Within rev-vdW-DF2, ordered MoS$_{1.5}$Te$_{0.25}$Se$_{0.25}$ in P1, triclinic is found to have a mean atomic volume of 19 Å^3/atom.

ZnLaGe$_{2}$ in Cmcm, orthorhombic was studied in SevenNet-l3i5 (machine-learned potential), where its mean atomic volume equals 22 Å^3/atom.

Within MEAM (force field), NiMn$_{3}$ in P6$_{3}$/mmc, hexagonal is found to have a mean atomic volume of 12 Å^3/atom.

AuAgLa$_{4}$Li$_{2}$O$_{4}$Se$_{4}$ in I$\bar{4}$2m, tetragonal was studied in GGA-PBEsol, where its mean atomic volume equals 19 Å^3/atom.

orthorhombic tricopper germanide was studied in r2SCAN meta-GGA, where its mean atomic volume equals 12 Å^3/atom.

Within PET-OMAD-S (machine-learned potential), VNbTaGe$_{2}$ in Pmc2$_{1}$, orthorhombic is found to have a mean atomic volume of 15 Å^3/atom.

Within GGA-PBEsol, Ir$_{2}$Nb$_{2}$Ca in I4/mmm, tetragonal is found to have a mean atomic volume of 20 Å^3/atom.

SnInCu$_{3}$Pd$_{4}$ in Cm, monoclinic was studied in r2SCAN meta-GGA, where its mean atomic volume equals 15 Å^3/atom.

In$_{2}$TaTi$_{3}$ in P$\bar{3}$m1, trigonal was studied in r2SCAN meta-GGA, where its mean atomic volume equals 18 Å^3/atom.

Within GGA-PBEsol, SnZrS3 in Pnma is found to have a mean atomic volume of 23 Å^3/atom. Experimentally, it has a volume of 23.63 Å³/atom (295 K, diffraction).

Within r2SCAN meta-GGA, Ni$_{2}$Mo$_{3}$Ru$_{3}$ in P4mm, tetragonal is found to have a mean atomic volume of 14 Å^3/atom.

Within SevenNet-0+D3(BJ) (machine-learned potential), ZnRbI$_{3}$ in C2/m, monoclinic is found to have a mean atomic volume of 40 Å^3/atom.

SnZn$_{2}$AuSr in I4mm, tetragonal was studied in r2SCAN meta-GGA, where its mean atomic volume equals 23 Å^3/atom.

Within r2SCAN meta-GGA, GdSeO3Cl in Pnma is found to have a mean atomic volume of 19 Å^3/atom.

Within r2SCAN+SOC, D03 Ta3W in Fm-3m is found to have a mean atomic volume of 17 Å^3/atom.

Ni$_{2}$Pd$_{2}$Fe$_{3}$ in P$\bar{1}$, triclinic was studied in GGA-PBEsol, where its mean atomic volume equals 12 Å^3/atom.